According to DFT (r2SCAN), IrC (Pnma, No. 62) has a volume of 11.5 Å³ per atom.
At the RPBE level, Al$_{3}$NiN (Pm$\bar{3}$m, No. 221) shows a density of states within about 0.2 eV of the Fermi level of 0.271 states/eV per atom.
Measurements on PdSn (Pnma) find a = 6.13, b = 3.87, c = 6.32 Å (diffraction, on the paper's own axes). According to DFT (PBEsol), orthorhombic PdSn has a lattice constant a of 6.129 Å, a lattice constant b of 3.932 Å, a lattice constant c of 6.300 Å, a density of 9.850 g/cm³, a mean distance to the nearest neighbour of 2.659 Å and a shortest distance from Pd to another atom of 2.659 Å.
At the DFT (PBEsol) level, NbCuCo2 (P4/mmm) shows a lowest optical phonon at the zone centre (negative if imaginary) of 157.1 cm⁻¹.
According to DFT (PBEsol), Ni$_{2}$GeSi (P2$_{1}$, No. 4) has a volume of 11.9 Å³ per atom.
According to vdW-DF, HfZrTi$_{2}$Si$_{4}$ (Pmmm, No. 47) (at 20 GPa) has a density of states within about 0.2 eV of the Fermi level of 0.494 states/eV per atom.
According to MACE-MPA-0 (machine-learned potential), CdZn$_{5}$O$_{6}$ (P3m1, No. 156) (at 8 GPa) has a volume of 12.4 Å³ per atom.
According to optB88-vdW, MgPtAgGa (F$\bar{4}$3m, No. 216) (at 8 GPa) has a density of states within about 0.2 eV of the Fermi level of 0.309 states/eV per atom and a mean Fermi velocity of 10.43 10⁵ m/s.
In the lab, unstrained BaTiO3 (Pm-3m) shows a band gap of 3.41 eV (thermal gap from high-temperature equilibrium conductivity (above 600 C), conductivity minimum vs PO2). According to GLLB-SC, cubic BaTiO$_{3}$ (Pm$\bar{3}$m, No. 221) (+1% uniaxial strain along [001]) has a calculated band gap of 3.80 eV.
Experiment gives unstrained Si3N4 (β (hP14), P63/m) a = 7.608, c = 2.911 Å. Experiment gives unstrained Si3N4 (β, hexagonal, P63/m) a density of 3.19 g/cm³ (theoretical density). At the DFT (PBEsol) level, beta-Si$_{3}$N$_{4}$ (+2.4% biaxial strain in the (0001) plane) shows a lattice constant a of 7.808 Å, a lattice constant c of 2.885 Å, a density of 3.059 g/cm³, a mean distance to the nearest neighbour of 1.753 Å, a shortest distance from Si to its first shell of neighbours of 1.751 Å and a longest distance from Si to its first shell of neighbours of 1.771 Å.
According to PET-OMat-S (machine-learned potential), RuNbO$_{4}$ (Cmmm, No. 65) has a lowest optical phonon at the zone centre (negative if imaginary) of -94.00 cm⁻¹.
According to GFN1-xTB (tight binding), a sheet of W$_{2}$MoS$_{6}$ has an electron effective mass of 0.48 electron masses.